Computed values

ZrSi₃O₈ in Fmm2, no. 42, -1% uniaxial strain along [001] by GGA-PBE => longest O bond length in the first coordination shell 1.634 angstrom, mean transverse strain ε_trans 0.344 %
AlLuO3 in P3m1 by GGA-PBE => ε(0) 10.7 [observed: AlLuO3 (orthorhombic, Pnma): static permittivity 12 (film, accumulation capacitance)]
silver chromium selenide (AgCrSe₂) in R3m, no. 160 by PBE0 => net spin moment 0.75 μB per atom [observed: saturation moment per atom 0.7 μB (hexagonal delafossite-type, polar R3m, single crystal, in a saturating field, pulsed-field magnetization)]
yttrium lutetium scandium oxide (YLu₂ScO₆) in R3, no. 146, +0.5% biaxial strain in the (11-20) plane by GGA-PBEsol => calculated direct band gap 4.144 eV
GeSi2O6 in C2, +2.4% uniaxial strain along [100] by PET-OMat-S (machine-learned potential) => mean atomic volume 13.9 Å³/atom
WReSe₂Te₂ in P6̄m2, no. 187 by rev-vdW-DF2 => E_form -0.13 eV atom⁻¹
ordered Ba₀.₅Ca₀.₅TiO₃ in Fm3̄m, no. 225, on the lattice of BaSrTi2O6 by r²SCAN => Poisson's ratio (Voigt–Reuss–Hill average) 0.232, longitudinal acoustic velocity (polycrystalline average) 8.064 km/s, transverse elastic wave velocity in the polycrystal 4.762 km/s, Θ_D (elastic) 679.6 K
magnesium lead zinc telluride (Mg₂PbZnTe₄) in R3m, no. 160 by GGA-PBE => theoretical density 4.767 g/cm3, ⟨d_NN⟩ 2.811 angstrom, cell length a 4.568 angstrom, lattice constant c 48.09 angstrom, avg. NN distance at the Pb site (4 neighbors) 3.159 angstrom
rutile TiO₂ in P4₂/mnm, no. 136 by GGA-PBEsol (remark: doubtful) => ε(0) 441.3 [observed: static permittivity 114 (rutile, pigment)]
FeCo₂PtNi₄ intermetallic in P4mm, no. 99 by EAM (force field) (remark: without LO-TO splitting) => highest phonon wavenumber at q = 0 (without LO–TO splitting) 307 cm^-1
ordered Mg₀.₅Cd₀.₅Se in R3m, no. 160 by PBE0@PBE => calculated direct band gap 2.740 eV
ordered Cd₀.₅Zn₀.₅S₀.₇₅Se₀.₂₅ in P3m1, no. 156 by PBE+D3(BJ) => hole eff. mass (directional harmonic avg.) 0.401 m₀
ordered AlP₀.₆₂₅As₀.₃₇₅ in Pm, no. 6 by SevenNet-0+D3(BJ) (machine-learned potential) => minimum optical phonon frequency ω_min at the Γ point (imaginary modes negative) 86.23 cm^-1
vanadium molybdenum sulfide (V₂MoS₆) in P4₂/mnm, no. 136 by GGA-PBEsol => mean atomic volume 17.2 Å³/atom
VSSe, ultrathin sheet, +0.5% biaxial strain in its plane by PET-OMat-S (machine-learned potential) (remark: without LO-TO splitting) => highest phonon wavenumber at q = 0 (without LO–TO splitting) 377 cm^-1
magnesium oxide (MgO₂) in R3̄m, no. 166, +1.8% shear strain between [1-100] and [0001] by DFT-LDA => strain energy per atom 0.540 meV/atom, shearing stress (τ) 1.026 GPa